formula; space group; system; theory; volume [Å³/atom]; measured
Bi4O4TeSe; Cmmm, No. 65; +2% uniaxial deformation along [010]; DFT (PBEsol); 19.3; -
Fe2CoPd3Ni2; Amm2, No. 38; -; DFT (PBEsol); 12.4; -
zinc silicon nitride (ZnSiN2); P3m1, No. 156; biaxially strained by +2.25% in the (0001) plane; MACE-MPA-0 (machine-learned potential); 11.3; -
SnWO5; I4mm, No. 107; -; DFT (PBE); 19.1; -
YSc2N3; P21/m; -; r2SCAN+SOC; 12.5; -
PtCu2Al; R3m, No. 160; -; r2SCAN meta-GGA; 13.0; -
Sr2CaGa3Ge3H3; R3; -; DFT (PBEsol); 18.0; -
Sc4SeTe5; R-3m, No. 166; -; rev-vdW-DF2; 28.2; -
Bi2Se; P-3m1, No. 164; biaxially strained by -2.4% in the (10-10) plane; GFN1-xTB (tight binding); 28.0; -
In2AsSb; P3m1, No. 156; -; SevenNet-l3i5 (machine-learned potential); 33.0; -
Sn2Si6C7Ge; P3m1; +0.8% biaxial strain in the (0001) plane; GFN1-xTB (tight binding); 13.0; -
FeCo9; Amm2, No. 38; -; DFT (PBE); 11.0; -
BeSO4; F-43m; -; DFT (PBE); 15.1; BeSO4 (I-4): volume 11.59 Å³/atom (diffraction)
ferroelectric LiNbO3; R3c; -; DFT-LDA; 10.2; volume 10.55 Å³/atom (diffraction)
Mg3SeTe2; Imm2, No. 44; biaxially strained by +0.75% in the (010) plane; DFT (PBEsol); 31.0; -
Pd4Co2Si3; Amm2, No. 38; ↑↓↑↓ spin stacking of (010) planes; DFT (PBEsol); 12.8; -